Computed values

orthorhombic TaTiW2(010) slab in Cmm2, 4.6 Å thick layer; DFT-PBE; electronic density of states near the Fermi level (within about 0.2 eV): 1.337 states/eV per atom
Sn3GeSe8 in P2/m, sheet, 2 layers; PBE+D3(BJ); computed minimum direct band gap: 0.401 eV
HfZr3O8 in I-42m, Nb substituting for Zr (site 1 of 2), 1 in 12; r2SCAN+D3(BJ) (remark: doubtful: it includes the strain energy of another functional's geometry); energy of substitution: 3.40 eV
Ba2ZrSi2O8 in P4bm; DFT (LDA); hole effective mass (harmonic mean over directions): 2.616 m_0
tetragonal ordered In0.5Ga0.25Al0.25N in I-4, point defect V_Ga[0], 32-atom supercell, referenced to the pure elements; SevenNet-0 (machine-learned potential); defect formation energy: 7.52 eV
orthorhombic Ba4BiP in Cmcm; DFT-PBE; formation energy per atom: -0.75 eV atom⁻¹
AlBN2, freestanding sheet; DFT-HSE06; computed largest spacing between adjacent energy levels near the Fermi level: 4.510 eV; computed ε(lowest unoccupied) − ε(highest occupied): 4.510 eV
monoclinic C7GeSi8 in Pm; DFT-PBEsol; electronic density of states near the Fermi level (within about 0.4 eV): 0.078 states/eV per atom
SrPbBr2I2 in C2/m, sheet, 2 layers; PBE+D3(BJ); computed band gap: 2.83 eV
In4SbP3 in P-43m; DFT-PBE; empirical Vickers hardness estimate: 3.923 GPa; speed of sound (longitudinal, polycrystalline): 4.207 km s⁻¹; transverse acoustic velocity vT in polycrystalline form: 2.313 km s⁻¹; Debye temperature derived from elastic moduli: 250.4 K
MnP-type nickel monosilicide in Pnma; DFT-PBE (remark: doubtful: the k-mesh, or the interpolation on it, may be too coarse); lattice parameter a: 5.157 Å; lattice constant b: 3.384 Å; unit-cell parameter c: 5.600 Å; vs experiment: a = 5.18, b = 3.34, c = 5.62 Å (diffraction, on the paper's own axes)
orthorhombic NiPdSi2(100) slab in Pmn2_1, 6.8 Å thick layer; DFT-PBEsol; electronic density of states near the Fermi level (within about 0.2 eV): 0.394 states/eV per atom
Br2I2PbSn, freestanding sheet; PET-OMat-S (machine-learned potential); ΔE_mix vs. isostructural 2D PbSnBr4 and 2D PbSnI4: 4.210 meV atom⁻¹
monoclinic GaInS3(010) slab in Cm, 7.6 Å thick layer; HSE06@PBE; electron affinity (EA): 4.37 eV
trigonal ordered Mg0.25Hg0.25Zn0.5S in P3m1; PET-OMat-S (machine-learned potential); elastic tensor component C44: 19.80 GPa; ν (Hill average): 0.326; speed of sound (longitudinal, polycrystalline): 4.486 km s⁻¹; transverse acoustic velocity vT in polycrystalline form: 2.277 km s⁻¹; Debye temperature derived from elastic moduli: 269.1 K
Cs2Se in Pnma, neutral H interstitial, 24-atom cell; DFT-HSE06 (remark: doubtful); computed largest spacing between adjacent energy levels near the Fermi level: 1.335 eV
beta-indium(II) selenide, point defect V_In[0], supercell size: 32 atoms; PBE+D3(BJ) (remark: doubtful: the moment doesn't fit the electron count, so bands are partly filled on this k-mesh); total spin moment per cell: 0.556 μB; maximum local spin moment: 0.041 μB
ordered GeTe0.25Se0.75, freestanding sheet; HSE06@PBE; IP: 4.66 eV
ordered NbSTe0.25Se0.75, freestanding sheet; DFT-PBE (remark: doubtful: it includes the strain energy of another functional's geometry); ΔE_mix vs. isostructural 2D NbSSe and 2D NbSTe: -0.053 meV atom⁻¹
rhombohedral ordered In0.4Ga0.4Al0.2Sb(11-20) slab in R3m, 6.8 Å thick layer; DFT-PBE; computed band gap: 0.21 eV
double perovskite La2LiO6Ta(010) slab, 11.5 Å thick layer; DFT-PBEsol; mean nearest-neighbour distance: 2.034 Å; distance between the top and bottom atomic planes of the slab: 10.64 Å; minimum distance between any two atoms: 1.857 Å
vulcanite CuTe in Pmmn, Bi substituting for Te, 12.5% Bi; PBE+D3; electronic density of states near the Fermi level (within about 0.4 eV): 0.400 states/eV per atom
monoclinic Mo2Nb2W(110) slab in C2/m, 4.2 Å thick layer; DFT-PBEsol; electronic density of states near the Fermi level (within about 0.2 eV): 1.152 states/eV per atom
monoclinic Ge2N4Si(010) slab in P2_1/m, 7.6 Å thick layer; PW91; IP: 5.96 eV